{"compound": "TaW5Mo2 intermetallic", "space_group": "Pm", "system": "biaxially strained by -1% in the (010) plane", "method": "DFT-PBEsol", "volume [Å³/atom]": 16}
{"compound": "beta-quartz silica", "system": "uniaxial strain ε = -2.25% along [0001]", "method": "PET-MAD-S 1.6 (machine-learned potential)", "volume [Å³/atom]": 14, "expt.": "unstrained SiO2 (P6222): volume 13.23 Å³/atom (diffraction)"}
{"compound": "Sc2Mg intermetallic", "space_group": "P6_3/mmc", "method": "DFT-PBEsol", "volume [Å³/atom]": 23}
{"compound": "SiGe", "space_group": "Pmma", "system": "uniaxial strain ε = -0.8% along [001]", "method": "DFT-PBEsol", "volume [Å³/atom]": 21}
{"compound": "Sc2CoZrO6 (scandium cobalt zirconium oxide)", "space_group": "Fm-3m", "method": "MACE-MPA-0 (machine-learned potential)", "volume [Å³/atom]": 12}
{"compound": "NiAgAl3", "space_group": "P3m1", "method": "r2SCAN+rVV10", "volume [Å³/atom]": 15}
{"compound": "Nb2Si3C5", "space_group": "R3m", "system": "external pressure of 4 GPa", "method": "PET-MAD-S 1.6 (machine-learned potential)", "volume [Å³/atom]": 12}
{"compound": "Cd4S3Te", "space_group": "Cm", "method": "DFT-PBEsol", "volume [Å³/atom]": 27}
{"compound": "SiCO4", "space_group": "P21", "method": "PBE+D3", "volume [Å³/atom]": 10}
{"compound": "Cd4S2SeTe", "space_group": "C2/m", "method": "DFT-r2SCAN", "volume [Å³/atom]": 23}
{"compound": "zinc-blende CdTe", "space_group": "F-43m", "system": "+1.5% biaxial strain in the (001) plane", "method": "PBEsol+D3", "volume [Å³/atom]": 33, "expt.": "unstrained CdTe (F-43m): volume 34.01 Å³/atom (diffraction)"}
{"compound": "HfNiSi2 (hafnium nickel silicide)", "space_group": "P4/mmm", "method": "revPBE", "volume [Å³/atom]": 15}
{"compound": "RbPbI2Br", "space_group": "P4/mmm", "system": "at 4 GPa", "method": "PET-OMAD-S (machine-learned potential)", "volume [Å³/atom]": 39}
{"compound": "Li2TaNbO6 (lithium tantalum niobium oxide)", "space_group": "R-3", "system": "biaxially strained by +2.4% in the (0001) plane", "method": "PET-OMAD-S (machine-learned potential)", "volume [Å³/atom]": 11}
{"compound": "Sc2In2AlN5 (scandium indium aluminum nitride)", "space_group": "R3m", "method": "DFT-PBEsol", "volume [Å³/atom]": 11}
{"compound": "HfZr3Se8 (hafnium zirconium selenide)", "space_group": "Amm2", "method": "DFT-PBE", "volume [Å³/atom]": 24}